First-principles data

With GW (G0W0 from r2SCAN), we obtain for lanthanum diselenide (Immm) a theoretical band gap of 2.05 eV. In experiments on LaSe2 (P21/c), the band gap is 1.06 eV (film, optical transmission).
Calculations on the (010) surface plane of Al2Ca3Si2 (Immm) (6.7 Å film) with r²SCAN yield a theoretical band gap of 0.00 eV.
Calculations on Nb2Pb2BaO8 (R3m) with sX-LDA yield a theoretical band gap of 4.62 eV.
With r²SCAN, we obtain for the (11-20) surface plane of ordered CdS0.2Se0.2Te0.6 (R3m) (8.9 Å film) a theoretical band gap of 1.77 eV.
With GGA-PBEsol, we obtain for the (11-20) surface plane of ordered Ba0.5Ca0.5AgZn (P-3m1) (7.0 Å film) a theoretical band gap of 0.00 eV.
With HSEsol, we obtain for the (110) surface plane of calcium silicon nitride (I-42d) (5.5 Å film) a theoretical band gap of 3.41 eV. As measured, bulk CaSiN2 (Pbca) has an optical gap of 4.5 eV (at an unstated temperature, by diffuse reflectance).
Calculations on Al2Ga2Eu (I4/mmm) with r²SCAN yield a theoretical band gap of 0.00 eV.
Calculations on Ag2BaGeS4 (I-42m) with PBE0 yield a theoretical band gap of 1.97 eV. In experiments on it, the band gap is 2.02 eV (tetragonal).
With HISS, we obtain for the (100) surface of CaY2Zn2 (P4/mbm) (12.3 Å film) a theoretical band gap of 0.00 eV.
Calculations on the (110) surface of CaSnO3 (Cmcm) (6.0 Å film) with r²SCAN yield a theoretical band gap of 2.22 eV. In the lab, bulk CaSnO3 (orthorhombic perovskite, Pnma) shows a band gap of 4.4 eV.
With DFT-LDA, we obtain for SnPbSTe (P2_1/m) a theoretical band gap of 0.43 eV.
With MS-PBEl, we obtain for MoP2 (Cmc21) a theoretical band gap of 0.00 eV. When MoP2 (Cmc21) is measured, the band gap is 0 eV (orthorhombic Cmc21, metallic, no gap).